Sn4S3Se5 (P3m1); rev-vdW-DF2; volume 24.6 Å³ per atom
delta-TiN, at 12 GPa; r²SCAN+rVV10; volume 9.1 Å³ per atom; vs measured: TiN (Fm-3m) at ambient pressure: volume 9.49 Å³/atom (diffraction)
Fe3Co (Cmmm), +1.6% uniaxial strain along [100]; MACE-MPA-0 (machine-learned potential); volume 11.8 Å³ per atom
A15 Nb3Si, at 6 GPa; PBE; volume 16.2 Å³ per atom; vs measured: Nb3Si (Pm-3m) at ambient pressure: volume 18.79 Å³/atom (diffraction)
HfTiSi2 (Pmn2_1); PBE; volume 16.1 Å³ per atom
CdZnTe2 (P3m1); PBE; volume 32.5 Å³ per atom
Na2In2O3Se (Imm2); PBE+D3(BJ); volume 16.5 Å³ per atom
BaAl2ZrO6 (P4/mmm); PBE; volume 10.8 Å³ per atom
Ta2Zr3C5 (P-6m2); PBEsol; volume 12.4 Å³ per atom
Sn2GeSiO8 (I-4), +1.6% biaxial strain in the (110) plane; PBEsol; volume 10.3 Å³ per atom
LiAuSb (P-43m); r²SCAN+D3(BJ); volume 21.6 Å³ per atom
YLuO3 (R32); PBE; volume 14.4 Å³ per atom